Crystal & Symmetry & Case & Theory & Result & expt. \\
\hline
K2Pt7 & R-3m & - & r2SCAN meta-GGA & density 14.09 g/cm³; energy above competing phases 54 meV/atom; cohesive energy 4.77 eV/atom; states at Fermi level 0.59 per eV per atom & - \\
BaSrPd2 & Fm-3m & (110) surface & r2SCAN meta-GGA & surface energy 0.52 J/m2 & - \\
rhombohedral Th₃CsAs₄ & R3̄m & - & r2SCAN meta-GGA & volume 31.5 Å³/atom & - \\
Nb5GaSn2 & I4/mcm & - & r2SCAN meta-GGA & density 8.73 g/cm³; energy above competing phases -20 meV/atom; cohesive energy 5.50 eV/atom; states at Fermi level 0.55 per eV per atom & - \\
hexagonal Rh₃LaB₂ & P6/mmm & - & DFT (PBE) & density 9.41 g/cm³; cohesive energy 6.32 eV/atom; states at Fermi level 0.52 per eV per atom & - \\
CoSbS & P21/c & - & r²SCAN+rVV10 & volume 16.8 Å³/atom & CoSbS (Pmn21): volume = 17.15 Å³/atom (diffraction) \\
H-LaBO3 & P21/m & - & r2SCAN meta-GGA & magnetic moment 0.00 μB/atom & - \\
GaSe, doped with 10^17.5 cm⁻³ Zn, grown at 700 °C with anion share 1 & - & - & VASP (PBEsol) & log10 of the holes per cm³ 17.29; acceptor level 0.0894 eV; log10 of the compensating charge per cm³ 15.63; supersaturation -0.108 eV & - \\